First-principles data

| Compound | Space group | System | expt. | Functional | Remark | Result |
|---|---|---|---|---|---|---|
| HfW2N2 (hafnium tungsten nitride) | Immm | - | - | WC | - | density of states N(E) averaged over approximately EF ± 0.2 eV 0.374 states/eV per atom |
| GdVO4 (gadolinium vanadium oxide) | P4/nbm | - | GdVO4 (I41/a): highest zone-centre phonon = 830 cm⁻¹ (Raman) | HSE06 | without LO-TO splitting | top zone-centre optical mode 850 cm-1 |
| SrMgO2 (strontium magnesium oxide) | R-3m | - | - | vdW-DF2 | - | E_f -2.94 eV atom⁻¹ |
| tetragonal HfO2 | - | (110) plane strained biaxially by -3% | - | r2SCAN | - | strain energy per atom 32.14 meV per atom; average in-plane stress (tensile positive) -16.43 GPa |
| K2NaAuO | P4/mmm | - | - | SOGGA11 | - | bulk elastic modulus 15 GPa |
| Mg-Co-Zn-Cu compound Mg2CoZnCu2 | C2/m | - | - | r²SCAN+rVV10 | - | E_f -0.03 eV atom⁻¹ |
| Zr2Pb2CGe3 | Pmm2 | - | - | optB86b-vdW | doubtful: it relaxed to a cell whose proportions differ from the given one's by over 8% | theoretical energy gap 0.00 eV |
| AuYTe2 (gold yttrium telluride) | R3m | constrained to the AgYTe2 lattice | - | r²SCAN+D3(BJ) | - | mean nearest-neighbour distance 2.859 angstrom; mean bond length between the Au site and its 3 nearest neighbours 2.781 angstrom |